Simulation summary

Formula, Symmetry, Case, Method, Remark, Result, experiment
Ag2AlBSe4, I-4, -, DFT (PBEsol), -, lowest optical phonon at the zone centre (negative if imaginary) 21.48 cm⁻¹, -
V2Co2O7, C2/m, -, r2SCAN meta-GGA, -, volume 11.8 Å³ per atom, V2Co2O7 (P21/c): volume 11.71 Å³/atom (diffraction)
FeSr2BaO5(010), Immm, 8.8 Å film, r2SCAN meta-GGA, doubtful, net magnetic moment 0.43 μB per atom, -
ScHf4N5, R-3m, "neutral Hf vacancy (site 1 of 2), 30-atom cell, from the pure elements", HSE06 hybrid DFT, doubtful: it includes the strain energy of another functional's geometry, formation energy 1.89 eV, -
CuPt2Co(11-20), R3m, 4.0 Å film, r2SCAN meta-GGA, -, net magnetic moment 0.80 μB per atom, -
AgCuGeS3, P1, -, DFT (PBEsol), -, volume 19.8 Å³ per atom, -
Ba2PbF6, Immm, "(001) surface, 19.2 Å film", vdW-DF, doubtful: it includes the strain energy of another functional's geometry, surface energy 0.63 J/m², -
ZrRb2Cl4Br2(101), I4/m, 17.9 Å film, HSE06 hybrid DFT, -, theoretical smallest direct gap 4.612 eV, "bulk ZrRb2Cl4Br2 (alloy, Fm-3m): optical gap 3.78 eV (optical band gap)"
AgSnMnTe3, P21/m, "(100) surface, 15.1 Å film", r2SCAN meta-GGA, -, net magnetic moment 0.67 μB per atom, -
ScY7Si8, C2/m, far pair, GAM, doubtful: it includes the strain energy of another functional's geometry, interaction energy of the pair (negative for attraction) -0.002 eV, -
InMgCa, P-62m, -, r2SCAN meta-GGA, -, formation energy -0.42 eV per atom, -
ordered Ga1.5Al1.5N2P, P-4m2, "Al_P^0, 48-atom cell", r2SCAN meta-GGA, "doubtful: the moment doesn't fit the electron count, so bands are partly filled on this k-mesh", net spin moment of the cell 0.667 μB; largest spin moment on one atom 0.118 μB, -